{"compound": "orthorhombic CuAl2", "space_group": "Pnma", "system": "wavelength: 633, thickness: 10", "method": "r2SCAN meta-GGA", "chroma C*": 1, "share of sunlight that a flat surface absorbs [%]": 22, "transmittance of daylight through a film 10 nm thick [%]": 13, "width of the hyperbolic range of photon energy [eV]": 0.00, "contrast of the reflectance between polarisations at 633 nm [points]": 18, "mean absorption of a small sphere in water from 400 to 700 nm [μm² per μm³]": 8.2}
{"compound": "triclinic PdSe6Br2", "space_group": "P-1", "method": "r2SCAN meta-GGA", "calculated Kane energy of the transition across the least direct gap [eV]": 0.00}
{"compound": "As8O11", "space_group": "P1", "method": "r2SCAN meta-GGA", "volume [Å³/atom]": 17.4}
{"compound": "KLu(CO3)2", "space_group": "R-3m", "method": "r2SCAN meta-GGA", "density [g/cm³]": 4.05, "cohesive energy [eV/atom]": 6.03}
{"compound": "tetragonal K2PtZnO", "space_group": "I4mm", "method": "HSE06 hybrid DFT", "calculated least direct gap [eV]": 1.95}
{"compound": "BaLaBiSeS3", "space_group": "Pnma", "method": "a learned potential, harmonic, on a structure that the potential relaxed and DFT didn't", "lowest optical phonon at Γ (negative if imaginary) by a learned potential [cm⁻¹]": 25, "highest phonon at Γ without the LO shift by a learned potential [cm⁻¹]": 295, "lowest phonon among the waves that double the cell (negative if imaginary) by a learned potential [cm⁻¹]": 23, "most imaginary phonon (negative, or 0 if there is none) by a learned potential [cm⁻¹]": 0, "top of the phonon spectrum by a learned potential [cm⁻¹]": 297, "mean phonon frequency by a learned potential [cm⁻¹]": 148}
{"compound": "rhombohedral Bi2TeBr", "space_group": "R-3m", "method": "HSE06 hybrid DFT", "calculated least direct gap [eV]": 0.05}
{"compound": "Rb2PdBr4", "space_group": "P4/mmm", "method": "r2SCAN+rVV10", "volume [Å³/atom]": 35.9}
{"compound": "trigonal ZnB28N28", "space_group": "P321", "method": "r2SCAN+D4", "volume [Å³/atom]": 11.0}
{"compound": "rhombohedral CsRbGe2Br6", "space_group": "R3", "method": "r2SCAN meta-GGA", "magnetic moment [μB/atom]": 0.00}
{"compound": "LiIBr2", "space_group": "P42/m", "method": "r2SCAN+D4", "calculated band gap [eV]": 1.83}
{"compound": "rhombohedral CsGeI3", "method": "r2SCAN+rVV10", "magnetic moment [μB/atom]": 0.00}
{"compound": "rhombohedral Ca3Hg4Po", "space_group": "R3m", "method": "r2SCAN meta-GGA", "density [g/cm³]": 8.28, "energy above competing phases [meV/atom]": 42, "cohesive energy [eV/atom]": 2.05, "states at Fermi level [per eV per atom]": 0.32}
{"compound": "Cu2BeSiSe4", "space_group": "Pmn21", "method": "HSE06 hybrid DFT", "calculated band gap [eV]": 1.86}
{"compound": "rhabdophane-type SmPO4", "measured": "SmPO4 (P21/c): shear modulus = 62 GPa (polycrystal), Young's modulus = 160 GPa (polycrystal)", "method": "r2SCAN meta-GGA", "shear modulus [GPa]": 58, "Young's modulus [GPa]": 149}
{"compound": "A15 Nb3Pb", "method": "PBEsol with the coupling to phonons", "Sommerfeld coefficient γ [mJ/(mol K²)]": 74.77}
{"compound": "Ba2Sn2Se3S", "space_group": "Pm", "method": "r2SCAN+rVV10", "magnetic moment [μB/atom]": 0.00}
{"compound": "hexagonal Mg2SbN", "space_group": "P6_3/mmc", "method": "r2SCAN+rVV10", "calculated band gap [eV]": 0.00}
{"compound": "monoclinic NbICl4", "space_group": "C2/c", "method": "r2SCAN+rVV10", "remark": "without LO-TO splitting", "highest zone-center phonon [cm-1]": 380}
{"compound": "orthorhombic ScCoP", "space_group": "Pnma", "method": "r2SCAN meta-GGA", "redness a* less yellowness b*": -5}
{"compound": "Sn2SeS", "space_group": "Pmc21", "method": "HSE06+D3", "calculated band gap [eV]": 0.75}
{"compound": "BiNbO4", "space_group": "C2", "measured": "BiNbO4 (P-1): band gap = 3.36 eV (powder, diffuse reflectance)", "method": "HSE06 hybrid DFT", "calculated least direct gap [eV]": 4.44}
{"compound": "orthorhombic MgRhGe", "space_group": "Pnma", "method": "r2SCAN meta-GGA", "formation energy [eV/atom]": -0.60}
{"compound": "monoclinic RaThTe4", "space_group": "P2_1", "system": "gap: G0W0, wavelength: 1064, thickness: 500", "method": "r2SCAN+rVV10 with independent particles and G0W0's gap, at 1064 nm", "refractive index at 1064 nm, if that lies below the direct gap": 4.72, "birefringence at 1064 nm, if that lies below the direct gap": 2.691}